Q: What does OFR2 give for YAuOS (Cmme) (-1% biaxial strain in the (001) plane)?
A: The V/N is 17.0 Å³ per atom.

Task: estimate the rVV10 result for fcc Ar (Fm-3m) (at 8 GPa).
Answer: V/N 22.8 Å³ per atom

Task: estimate the PET-OMat-S (machine-learned potential) result for VRu4Ge3 (I4/mmm, No. 139).
Answer: V/N 13.9 Å³ per atom

Task: estimate the GGA-PBEsol result for Cs4Au2AsP (Amm2, No. 38) (-2.4% strain applied along the [100] axis).
Answer: V/N 34.0 Å³ per atom

Task: estimate the r²SCAN result for ZrVMo2N4 (P2/m, No. 10) (22% unlike-species pairs, P2/m ordering).
Answer: V/N 10.2 Å³ per atom

Q: What does GGA-PBEsol give for Mg4As2N (I4/mmm)?
A: The V/N is 16.8 Å³ per atom.

Task: estimate the HSE result for pyrite-type SiN2 (+1.2% biaxial strain parallel to (001)).
Answer: V/N 7.3 Å³ per atom

Measurements on Ga3PO7 (R3m) find a volume of 10.98 Å³/atom (293 K, diffraction).
Q: What does SevenNet-0 (machine-learned potential) give for Ga3PO7 (R3m)?
A: The V/N is 11.5 Å³ per atom.